Computed values

PBEsol gives Ca$_{2}$HfZr$_{3}$Ir$_{4}$ (space group No. 21) an electronic DOS in a window of about ±0.4 eV centered on the Fermi energy of 0.637 states/eV per atom, an isotropic shear modulus μ (Hill approximation) of 33.94 GPa, an E$_{Hill}$ of 93.59 GPa, a highest Γ-point phonon frequency of the simulation cell of 263.5 cm⁻¹, a mixing energy relative to CaHf$_{2}$Ir$_{2}$ and CaZr$_{2}$Ir$_{2}$ in the I4/mmm structure of 0.463 meV per atom and a polycrystalline Poisson's ratio ν (Hill average) of 0.379.
HSE06 predicts that K$_{2}$GaF$_{5}$ (space group No. 123) has a calculated energy gap of 7.92 eV.
PET-OMat-S (machine-learned potential) gives Be$_{2}$CdPbSe$_{4}$ (space group No. 82) a cell volume per atom of 24.4 Å^3/atom.
OFR2 predicts that MgAl2O4 spinel (space group Fd-3m) has a cell volume per atom of 9.5 Å^3/atom. In the lab, it shows a volume of 9.45 Å³/atom (diffraction).